Calculated properties

InSb, under uniaxial strain of -0.5% in the [111] direction by PBE+D3 (remark: without LO-TO splitting) → highest zone-center phonon frequency 171 cm⁻¹ [experimental value: unstrained InSb (zinc blende, F-43m): highest zone-centre phonon 180 cm⁻¹ (Raman spectroscopy)]
BiSbSeTe2 (space group No. 160), biaxial ε∥ = -0.75%, (0001) plane by revPBE+D3(BJ) (remark: doubtful: the gap is so narrow that the bands may be crossed or inverted) → calculated band gap 0.14 eV
FeNi (space group No. 99), biaxial ε∥ = -1.5%, (001) plane by r2SCAN → net magnetic moment 1.75 μB per atom [experimental value: unstrained Fe0.5Ni0.5 (alloy, Fm-3m): saturation moment per atom 1.69 μB (experimental value quoted from Swartzendruber et al.)]
PbSi2CGe2 (space group P3m1), on the lattice of SnSi2CGe2 by PBE → mean distance to the nearest neighbour 2.253 Å, mean distance from the Pb site to its first shell of neighbours 2.313 Å
Hf2ZrS6, 2D sheet by LDA → hole mass (harmonic mean over directions) 0.232 m_e
NiCoSi2 (space group No. 25), under uniaxial strain of -0.5% in the [001] direction by PBEsol → net magnetic moment 0.07 μB per atom
WC-type WN by r²SCAN+rVV10 → longitudinal speed of sound in a polycrystal 6.416 km/s, transverse speed of sound in a polycrystal 3.370 km/s, elastic Debye temperature 518.7 K
Sn2ZrAu2Ca (space group No. 160) by SevenNet-l3i5 (machine-learned potential) → lowest optical phonon at the zone centre (negative if imaginary) 46.19 cm⁻¹